DFT results

## Sr4TaVN2O6 (Amm2)
DD-PBE0 results
theoretical minimum vertical band gap: 2.564 eV
median optical excitation energy: 7.462 eV

## S1 Se3 Sn2 (Cm), in the unit cell of Ge2SSe3
r²SCAN+D3(BJ) results
theoretical minimum vertical band gap: 1.826 eV

## Ba1 S3 Sn1 (Cmcm)
HSE12+SOC results
theoretical minimum vertical band gap: 1.227 eV
orientationally averaged effective hole mass (harmonic average): 0.638 m_e

## Ca6As3P (Cm), on the lattice of Sr6As3P
HSE06 results
theoretical minimum vertical band gap: 1.339 eV

## Ag3 Al2 In1 Se6 (I-4), pressurized to 4 GPa
B3PW91 results
theoretical minimum vertical band gap: 2.177 eV

## cubic ScPb2TaO6 (Fm-3m)
mBJ+SOC results
theoretical minimum vertical band gap: 3.401 eV

## Ba2 Bi2 O5 (Ima2)
HSE06 results
theoretical minimum vertical band gap: 2.251 eV
median optical excitation energy: 6.910 eV

## Mo1 S2 Se2 Te2 W2 (P3m1), -3% isotropic strain within the (0001) plane
LDA results
remark: doubtful: the gap is so narrow that the bands may be crossed or inverted
theoretical minimum vertical band gap: 0.651 eV

## Mg2LiAlSe4 (I-42m)
PBE0 results
theoretical minimum vertical band gap: 4.511 eV

## Pb8 S3 Se4 Te1 (P4/mmm)
HSE06 results
theoretical minimum vertical band gap: 0.497 eV

## La2 Lu1 O9 Y3 (P3m1), +1.6% isotropic strain within the (10-10) plane
HSE06 results
theoretical minimum vertical band gap: 5.612 eV
strain-induced change in total energy: 1.943 meV/atom
average of the two in-plane principal stresses (tension taken as positive): 1.473 GPa

## As3 Cd2 I1 (C2/c), +1% isotropic strain within the (010) plane
PBEsol results
theoretical minimum vertical band gap: 1.082 eV

## PbAl2HfO6 (Amm2)
HSE06 results
theoretical minimum vertical band gap: 4.796 eV
median optical excitation energy: 9.979 eV

## Pd1 S6 Ta2 (C2/m), +1% isotropic strain within the (100) plane
HSE06+D3(BJ) results
theoretical minimum vertical band gap: 0.787 eV
strain-induced change in total energy: 1.970 meV/atom
average of the two in-plane principal stresses (tension taken as positive): 1.704 GPa

## C5H8Cl8Nb2O5 (P21/c)
DD-r²SCANH results
theoretical minimum vertical band gap: 4.912 eV

## Ca3 Hf1 O7 Sn1 (I4mm)
DD-RSH-CAM results
theoretical minimum vertical band gap: 6.471 eV

## HfOS (P213), -3% uniaxial strain along [001]
PBEsol results
theoretical minimum vertical band gap: 3.326 eV

## Al2 B1 N4 Sc1 (P2/m), in the unit cell of GaAl2BN4
r²SCAN0 results
theoretical minimum vertical band gap: 4.077 eV

## ZrPt2Se6 (C2/m)
HSE06+D3 results
theoretical minimum vertical band gap: 1.202 eV
orientationally averaged effective hole mass (harmonic average): 0.457 m_e

## Br5 Cl1 K2 Zr1 (I4mm)
DD-RSH-CAM results
theoretical minimum vertical band gap: 5.389 eV

## Ge1 S1 Se1 (I212121)
LDA results
theoretical minimum vertical band gap: 1.822 eV

## CsGeTaS5 (P-1)
HLE16 results
theoretical minimum vertical band gap: 1.224 eV

## carbon diselenide (CSe2) (Cmce)
GW (G0W0@r²SCAN) results
theoretical minimum vertical band gap: 4.710 eV

## scheelite strontium tungstate, +4.5% [001]/[100] shear strain
M05 results
theoretical minimum vertical band gap: 7.164 eV

## Pb2 S2 Se1 Zn1 (Cmc21), -1% isotropic strain within the (001) plane
N12-SX results
theoretical minimum vertical band gap: 2.308 eV

## C12H10Cl2HgN2O4 (P-1)
DD-r²SCANH results
theoretical minimum vertical band gap: 5.029 eV

## Hf1 Pt2 S2 Se4 (P3m1), -2.4% isotropic strain within the (0001) plane
sX-LDA results
theoretical minimum vertical band gap: 1.378 eV

## La2 Mg1 O6 Si1 (R-3)
vdW-DF-cx results
theoretical minimum vertical band gap: 4.196 eV

## Cu1 In1 O6 Si2 (R3), -0.5% isotropic strain within the (0001) plane
HSE06 results
theoretical minimum vertical band gap: 2.473 eV
strain-induced change in total energy: 0.853 meV/atom
average of the two in-plane principal stresses (tension taken as positive): -2.490 GPa

## chalcopyrite magnesium germanium arsenide, pressurized to 2 GPa
DD-PBE0 results
theoretical minimum vertical band gap: 1.381 eV

## Au1 Bi3 O6 (P2/m)
r²SCAN0 results
theoretical minimum vertical band gap: 3.315 eV

## α-cristobalite SiO2 (P41212), +1.5% shear strain between [001] and [110]
rMS-RPBEl results
theoretical minimum vertical band gap: 6.217 eV
measured: unstrained SiO2 (P42/mnm): optical gap = 8.75 eV (single crystal, 290 K, optical absorption threshold)